formula, symmetry, case, expt., functional, remark, result
Li3BeGeP3, Cm, (100) facet, -, DFT (r2SCAN), -, surface energy γ 0.54 J/m²
YRh5, P6/mmm, -, -, DFT (r2SCAN), -, ΔH_f -0.32 eV/atom
MoN (molybdenum mononitride), P-6m2, -, MoN (P63mc): shear modulus = 190 GPa (ultrasonic sound velocities), DFT (r2SCAN), -, G 209 GPa; Young modulus 528 GPa
HgCo2O4, Fd-3m, "temperature: 300, grain: 50", -, "Boltzmann equation in PET-MAD, on a structure that the potential relaxed and DFT didn't", -, "κ_l,avg (grain size 50 nm, 300 K, MLIP-BTE) 5.32 W/(m·K)"
Cs5OsTa4OF29, P1, -, -, hybrid DFT (HSE06), -, calculated energy gap including spin-orbit interaction 2.44 eV
Ti2P4O13S, P1, -, -, r²SCAN+rVV10, -, bulk modulus K 66 GPa
Ta3Zn3N, Fd-3m, (111) facet, -, DFT (r2SCAN), -, surface energy γ 2.19 J/m²
Na2SnBi3, Pmn21, -, -, r²SCAN+rVV10, -, magnetic moment 0.00 μB per atom
Co2NiSi6, P-3m1, -, -, DFT (r2SCAN), -, ΔH_f -0.42 eV/atom
CsNi2CoO6, P-31m, "temperature: 600, bands: hse06, carriers: electrons, doping: 19", -, "AMSET without the carriers' screening of phonons (r²SCAN's bands fitted to HSE06's, with spin-orbit coupling)", -, "AMSET-predicted Seebeck coefficient α at 600 K for 10¹⁹ cm⁻³ electron doping -565 uV/K; (S²σ)_max (n-type, T = 600 K, AMSET) 3.1 μW/(cm K²); peak n-type thermoelectric power factor S²σ at 600 K along the most favorable axis, from AMSET 3.4 μW/(cm K²); n-type power factor anisotropy at 600 K (AMSET, best-axis peak over worst-axis value at the same doping) 1.2; ZT at optimal n-type doping (T = 600 K, assumed κ_L) 0.18"
wurtzite GeSi, P63mc, "carriers: holes, level: full, length: 16, thickness: 5, oxide: 1, gates: 2, supply: 0.7, off: -8", -, "PBEsol, with HSE06's band energies", -, longitudinal hole mobility μ_p in the channel 5650 cm2/V·s
Sc2Ti, P6/mmm, -, -, DFT (r2SCAN), -, square root of the Fermi-surface average of v_F² 2.91 10⁵ m/s; plasma frequency along the a axis 3.53 eV; intraband plasma frequency for b-axis polarisation 3.53 eV; ω_p (E ∥ c) 4.45 eV
AlSi8As, R3m, -, -, r²SCAN+rVV10, -, magnetic moment 0.00 μB per atom
Cs4B6Sb11, F23, -, -, hybrid DFT (HSE06), -, calculated minimum direct band gap 1.12 eV; theoretical density 4.17 g/cc; energy above the convex hull of competing phases 1 meV atom⁻¹
Mg3V2O8 (magnesium orthovanadate), R-3m, (12-32) facet, -, DFT (r2SCAN), perhaps lowered by a distortion, surface energy γ 1.19 J/m²
ScVO3, Pnma, -, -, r²SCAN+U, -, frequency of the lowest Γ-point optical mode 111 cm⁻¹
AgSi2As3, Imm2, -, -, "r²SCAN, with independent particles", -, "k (film, λ = 365 nm) 2.82; film refractive index at 365 nm 3.66"
Cd2PCl, I-42d, (100) facet, -, DFT (r2SCAN), -, surface energy γ 0.41 J/m²
Cu2Ti3Nb2O12, C2, -, -, hybrid DFT (HSE06), -, static relative permittivity 21.2
BaCaMgWN4, P21/c, -, -, DD-r²SCANH with spin-orbit coupling, -, calculated E_gap 3.94 eV
Sb2Te2Se, P-3m1, -, "Sb2Te2Se (R-3m): bulk modulus = 44 GPa (powder, high-pressure X-ray diffraction)", r²SCAN+rVV10, -, bulk modulus K 31 GPa
BiInS2, R-3m, -, -, DFT (r2SCAN), -, ΔH_f -0.40 eV/atom
Ca2Hg2ZrTi3O12, P21/c, -, -, DFT (r2SCAN), -, G 97 GPa; Young modulus 248 GPa
Sc5Hf3N8, R-3m, -, -, DFT (r2SCAN), -, bulk modulus K 237 GPa